boron nitride (BN) (space group No. 6) by DFT-HSE06 -> calculated band gap 2.11 eV [lab value: BN (hexagonal, P63/mmc): band gap 6.4 eV (approximate)]
CaMgNH (space group No. 59) by DFT-r2SCAN -> calculated band gap 2.43 eV
germanium ditelluride (GeTe₂) (space group No. 14) by DFT-HSE06 -> calculated band gap 1.33 eV [lab value: GeTe2 (phase not stated): optical gap 0.81 eV (film, annealed at 120 °C, partly crystallised, Tauc plot)]
Cu6Cr3RhMo4O24 (space group R-3) by DFT-HSE06 -> calculated band gap 1.71 eV
KLiMgSiS₄ (space group No. 82) by DFT-HSE06 -> calculated band gap 4.40 eV
HfTi2O6 (space group P42/mnm) by DFT-HSE06 -> calculated band gap 3.73 eV
Zr₆N₅ (space group No. 12) by DFT-r2SCAN -> calculated band gap 0.00 eV
InAlO₃ (space group No. 194) by DFT-HSE06 -> calculated band gap 4.06 eV
CaMg5Au (space group Cmcm) by DFT-r2SCAN -> calculated band gap 0.00 eV
MgBe₃Se₄ (space group No. 215) by DFT-HSE06 -> calculated band gap 3.63 eV
Na₂Mg₂Al(PO₄)₃ (space group No. 45) by DFT-HSE06 -> calculated band gap 6.91 eV
K₂Hg₂Cd₄TeSe₆ (space group No. 102) by DFT-HSE06 -> calculated band gap 1.72 eV
LaGeSbO₆ (space group No. 149) by DD-r2SCANH with spin-orbit coupling -> calculated band gap 6.87 eV
LaDyTi2O5S2 (space group I4mm) by r2SCANh (remark: 4f levels left out) -> calculated band gap 1.75 eV
LiNbMoS4 (space group P2/m) by HSE06+D3 -> calculated band gap 0.92 eV
KYTe₂ (space group No. 166) by r2SCAN+rVV10 -> calculated band gap 1.61 eV
CsIn₃Te₄ (space group No. 15) by r2SCAN+rVV10 -> calculated band gap 1.31 eV
GeWO₄ (space group No. 12) by DFT-HSE06 -> calculated band gap 1.08 eV
LaSi₃N₅ (space group No. 19) by DFT-HSE06 -> calculated band gap 4.72 eV [lab value: optical gap 4.5 eV (as the onset of absorption, at an unstated temperature, by diffuse reflectance)]
Na₂CaTa₂Nb₂O₈ (space group No. 38) by DFT-HSE06 -> calculated band gap 2.07 eV
PbTi2SnO6 (space group R3m) by DD-r2SCANH with spin-orbit coupling -> calculated band gap 2.95 eV
TlAuS (space group C2/m) by DFT-HSE06 -> calculated band gap 1.15 eV
Cu₂In₂SnS₅ (space group No. 1) by DFT-HSE06 -> calculated band gap 1.65 eV
NaPbP (space group No. 186) by DFT-HSE06 -> calculated band gap 0.66 eV
calcium molybdate (CaMoO₄) (space group No. 141) by DFT-HSE06 -> calculated band gap 5.43 eV [lab value: CaMoO4 (I41/a): band gap 3.87 eV (powder, optical band gap)]
Sr₂MgAs₂ (space group No. 36) by HSEsol -> calculated band gap 1.78 eV
Ca₄Sn₄Te₇Se (space group No. 107) by DFT-HSE06 -> calculated band gap 0.87 eV
MgAlF₅ (space group No. 15) by DFT-HSE06 -> calculated band gap 9.38 eV
Pb4LaAgSe6 (space group I41/amd) by r2SCAN+rVV10 -> calculated band gap 1.01 eV
lead sulfide (PbS) (space group No. 63) by optB86b-vdW -> calculated band gap 1.07 eV [lab value: PbS (Fm-3m): band gap 0.41 eV (direct)]
MgCrVF6 (space group Pmn21) by DFT-HSE06 -> calculated band gap 3.42 eV
Ti6TaV3O22 (space group P1) by r2SCAN+U -> calculated band gap 2.02 eV